Calculated properties

Experimentally, Eu2ZnGe2OS6 (P-421m) has a = 9.397, c = 6.159 Å (powder XRD). DFT-PBE gives tetragonal Eu2ZnGe2OS6 (No. 113) a cell parameter a of 9.444 Å and a lattice constant c of 6.173 Å.